hexagonal intermetallic LaMgGa [#189] by HSEsol → atomic volume 25 Å³/atom; vs observed: volume = 25.56 Å³/atom (diffraction)
orthorhombic CuCdAlTe₃ (copper cadmium aluminum telluride) [#20] by r²SCAN+rVV10 → atomic volume 29 Å³/atom
CuMgF5 [C2/c] by r2SCAN → atomic volume 12 Å³/atom
hexagonal InAlSe₃ (indium aluminum selenide) [#169] by r2SCAN → atomic volume 27 Å³/atom
Pd48BeP15 [Cm] by r2SCAN → atomic volume 15 Å³/atom
monoclinic Cu₂CdSiSeS₃ [#8] by r²SCAN+rVV10 → atomic volume 20 Å³/atom
tetragonal LaMn₂Ge₂ (lanthanum manganese germanide) [#139] by r2SCAN → atomic volume 20 Å³/atom
hexagonal intermetallic WRu₃ [#187] by r²SCAN+rVV10 → atomic volume 14 Å³/atom
tetragonal Ag₃BiO₃ (silver bismuth oxide) [#80] by r2SCAN → atomic volume 16 Å³/atom; vs observed: volume = 15.83 Å³/atom (diffraction)
monoclinic Ni₈ZnSi₂ (nickel zinc silicide) [#12] by r2SCAN → atomic volume 11 Å³/atom
calcite-type VBO₃ by r²SCAN+U → atomic volume 9 Å³/atom; vs observed: volume = 8.64 Å³/atom (diffraction)
monoclinic Sn₁₃O₁₀F₆ [#15] by r2SCAN → atomic volume 21 Å³/atom
triclinic La₇Cu₁₆CoO₃₂ (lanthanum copper cobalt oxide) [#1] by HSE06 → atomic volume 12 Å³/atom
chalcopyrite CdSiAs₂ by r²SCAN+D4 → atomic volume 24 Å³/atom
Ti10Si3As3 [P-62m] by r2SCAN → atomic volume 16 Å³/atom
K2MnF6 [Fm-3m] by r²SCAN+U → atomic volume 15 Å³/atom
orthorhombic DyCoSi (dysprosium cobalt silicide) [#62] by r2SCAN → atomic volume 17 Å³/atom; vs observed: volume = 16.86 Å³/atom (diffraction)
cubic Y₃ZrO (yttrium zirconium oxide) [#221], without spin polarization by r²SCAN+rVV10 → atomic volume 22 Å³/atom
monoclinic LaGeS₃ [#14] by r2SCAN → atomic volume 24 Å³/atom
In16SnGe7Te32 [I-4] by HSEsol → atomic volume 35 Å³/atom
tetragonal intermetallic MgZrBi [#129] by PBEsol → atomic volume 24 Å³/atom
orthorhombic LaRhGe₂ (lanthanum rhodium germanide) [#63] by r2SCAN → atomic volume 21 Å³/atom
Y3Au4Al7 [Immm] by r2SCAN → atomic volume 19 Å³/atom
orthorhombic Mg₂ZnTeS₂ [#36] by HSE06 → atomic volume 25 Å³/atom